Computed values

HfGe3O8 (Immm), in the unit cell of HfTi3O8 | PBE | calculated band gap 0.9 eV
SiSn (Pmma) | GFN1-xTB (tight binding) | wavenumber of the lowest-lying optical phonon at the Brillouin zone centre (negative if imaginary) 14.14 cm-1
PdRuGe (P4/nmm) | PBE | V/N 16 Å3/atom
MoNb3S7Se (P3m1) | LDA (remark: doubtful) | density of states within about 0.4 eV of the Fermi energy 0.539 states/eV per atom
SnSiO4 (C2), +1.5% [010] uniaxial strain | PBEsol | maximum distance from Sn to its first-shell neighbors 1.945 angstrom | average transverse strain -0.550 %
Ga2Al3P2As3 (Imm2), -3% biaxial strain in the (100) plane, other dimensions held | PBE | calculated direct gap Eg,dir 1.268 eV
CuRuTaTi (F-43m) | PET-OMAD-S (machine-learned potential) | wavenumber of the lowest-lying optical phonon at the Brillouin zone centre (negative if imaginary) 90.58 cm-1
CaCdCl4, 2D sheet | rSCAN | CBM depth below vacuum 3.9 eV
GdMg (Pm-3m), in the unit cell of MgSc | PBEsol | density of states within about 0.2 eV of the Fermi energy 0.987 states/eV per atom | Fermi velocity averaged over the Fermi surface 3.160 10⁵ m/s | spin polarization around the Fermi energy -17.28 % | Voigt–Reuss–Hill shear modulus 27.44 GPa | E_VRH 72.90 GPa | elastic tensor component C11 79.70 GPa
AlSc3N4 (Pm), +2% [100] uniaxial strain | CHGNet 0.3.0 (machine-learned potential) (remark: doubtful) | elastic strain energy 3.212 meV per atom | σ (uniaxial, tension positive) 3.073 GPa
NbMoN2 (P-6m2) | PBEsol | wavenumber of the lowest-lying optical phonon at the Brillouin zone centre (negative if imaginary) 162.9 cm-1
TiCs2Cl6 (Fm-3m), 6 GPa | GW (G₀W₀@PBE) | calculated band gap 4.5 eV; vs expt.: TiCs2Cl6 (Fm-3m): optical gap 2.54 eV (film, optical absorption onset)